{"compound": "orthorhombic LaPt2GePb", "space_group": "#25", "method": "MS2", "DOS near E_F (about ±0.2 eV) [states/eV per atom]": 0.558}
{"compound": "zinc-blende GaAs", "space_group": "F-43m", "method": "HSE", "calculated E_g [eV]": 1.13, "expt.": "band gap 1.35 eV (cubic)"}
{"compound": "Cu2WS2Se2", "system": "sheet", "method": "GGA-PBE", "harmonic mean of the directional hole effective masses [mₑ]": 0.520}
{"compound": "gallium monoselenide (GaSe)", "system": "sheet, uniaxially strained by +1% along a shortest lattice vector", "method": "GGA-PBE", "IP [eV]": 5.79}
{"compound": "tetragonal Ga2Al3P5", "space_group": "#119", "system": "external pressure of 6 GPa", "method": "PET-MAD-S 1.6 (machine-learned potential)", "average volume per atom [Å³ per atom]": 19.1}
{"compound": "tetragonal Ba2ZrSnO6", "space_group": "#123", "system": "uniaxially strained by +1.5% along [001]", "method": "GGA-PBEsol", "average volume per atom [Å³ per atom]": 14.5}
{"compound": "orthorhombic InAl2Sb3", "space_group": "#44", "method": "PET-OMAD-S (machine-learned potential)", "G_H [GPa]": 24.29, "Hill Young's modulus E_H [GPa]": 61.85}
{"compound": "hexagonal tungstia", "space_group": "#191", "method": "GGA-PBE", "ΔE relative to Pbca [meV/atom]": 32.01}
{"compound": "monoclinic Sc2InAlN4", "space_group": "#12", "system": "applied [100]–[010] shear of +3%", "method": "GGA-PBE", "harmonic mean of the directional hole effective masses [mₑ]": 0.630, "E(ε) − E(0) [meV/atom]": 2.513, "stress in shear [GPa]": 2.407}
{"compound": "monoclinic Ge3CO8", "space_group": "#5", "method": "RPBE", "conduction-band effective mass [mₑ]": 0.54}
{"compound": "hexagonal HgZnS2", "space_group": "#186", "method": "PBE+D3(BJ)", "conduction-band effective mass [mₑ]": 0.07}
{"compound": "hexagonal SnGe3", "space_group": "#186", "system": "(0001) in-plane biaxial strain of +0.5%", "method": "r²SCAN", "E(ε) − E(0) [meV/atom]": 0.502, "average in-plane stress (σ_xx + σ_yy)/2 (tensile > 0) [GPa]": 0.604}
{"compound": "monoclinic GeCSi6", "space_group": "#6", "system": "(001) in-plane biaxial strain of -1.5%", "method": "revPBE", "DOS near E_F (about ±0.2 eV) [states/eV per atom]": 0.110}
{"compound": "orthorhombic Al3P2As", "space_group": "#44", "method": "GFN1-xTB (tight binding)", "average volume per atom [Å³ per atom]": 21.4}
{"compound": "orthorhombic Ta2Nb3C5", "space_group": "#71", "system": "uniaxially strained by -0.75% along [100]", "method": "r²SCAN", "maximum distance from Ta to its first-shell neighbors [angstrom]": 2.242, "mean strain normal to the load axis [%]": 0.173}
{"compound": "rhombohedral YInAl2N4", "space_group": "#160", "method": "LAK", "conduction-band effective mass [mₑ]": 0.55}
{"compound": "LiZn2O3", "space_group": "C2/c", "system": "-2.4% uniaxial strain along [010]", "method": "r²SCAN", "a [angstrom]": 5.260, "lattice constant b [angstrom]": 8.627, "lattice constant c [angstrom]": 9.734, "calculated density [g/cm³]": 5.629, "average nearest-neighbour interatomic distance [angstrom]": 2.016, "d_min(Li–first shell) [angstrom]": 2.083}
{"compound": "triclinic Na4Mg2SeS3", "space_group": "#1", "method": "LDA", "remark": "doubtful: it includes the strain energy of another functional's geometry", "energy relative to the Fmm2 ordering [meV/atom]": 0.311}
{"compound": "monoclinic CoAl5", "space_group": "#10", "system": "(001) in-plane biaxial strain of +2%", "method": "GGA-PBE", "maximum distance from Co to its first-shell neighbors [angstrom]": 2.895, "strain perpendicular to the (001) plane [%]": -1.598}
{"compound": "monoclinic Sn2Ge3SiN8", "space_group": "#8", "system": "uniaxially strained by +2.4% along [001]", "method": "HSE06@PBE", "calculated E_g [eV]": 2.09}
{"compound": "rhombohedral ScIn2AlO6", "space_group": "#146", "method": "MACE-MPA-0+D3(BJ) (machine-learned potential)", "G_H [GPa]": 81.11, "Hill Young's modulus E_H [GPa]": 211.0, "c11 [GPa]": 313.7, "c12 [GPa]": 144.8, "c13 [GPa]": 109.1, "c33 [GPa]": 250.9}
{"compound": "fluorite-type platinum dialuminide", "space_group": "#225", "method": "WC", "ΔE_f [eV per atom]": -0.89, "expt.": "formation enthalpy -252 kJ/mol (quoted from the de Boer and Pretorius compilations)"}
{"compound": "monoclinic Si4GeC2Sn", "space_group": "#8", "method": "GGA-PBE", "average volume per atom [Å³ per atom]": 17.1}
{"compound": "orthorhombic rubidium fluoroborate (RbBF4)", "space_group": "#63", "method": "GGA-PBEsol", "ΔE_f [eV per atom]": -3.05, "expt.": "RbBF4 (Pnma): formation enthalpy -1880 kJ/mol"}
{"compound": "Cs2LiBiCl6", "space_group": "Fm-3m", "method": "GGA-PBEsol", "average volume per atom [Å³ per atom]": 28.8}
{"compound": "tetragonal BaPbZr2O6", "space_group": "#107", "method": "PBE+U", "conduction-band effective mass [mₑ]": 0.58}
{"compound": "tetragonal KLaTi2Se6", "space_group": "#123", "method": "r²SCAN", "DOS near E_F (about ±0.2 eV) [states/eV per atom]": 0.246}
{"compound": "hexagonal carbon dioxide (CO2)", "space_group": "#180", "method": "r²SCAN", "calculated E_g [eV]": 6.91}
{"compound": "InTl2GaSe4", "space_group": "P2/m", "method": "PET-OMat-S (machine-learned potential)", "ΔE_f [eV per atom]": -0.46}
{"compound": "rock-salt MgS", "space_group": "Fm-3m", "method": "GGA-PBEsol", "mean electronic dielectric constant ε_∞": 5.479, "n_avg (long-wavelength limit, mean over directions)": 2.341, "n_e − n_o": 0.000, "expt.": "electronic permittivity 5.11 (rock-salt), refractive index 2.271 (at 589 nm, 298 K)"}
{"compound": "monoclinic Fe3CoPdNi", "space_group": "#8", "method": "GGA-PBEsol", "DOS near E_F (about ±0.2 eV) [states/eV per atom]": 0.836, "spin polarisation near the Fermi level [%]": -56.56, "maximum local spin moment [μ_B]": 2.688}
{"compound": "AuSi2N3", "space_group": "Cmc21", "system": "+1.2% biaxial strain in the (100) plane", "method": "r²SCAN", "average volume per atom [Å³ per atom]": 11.3}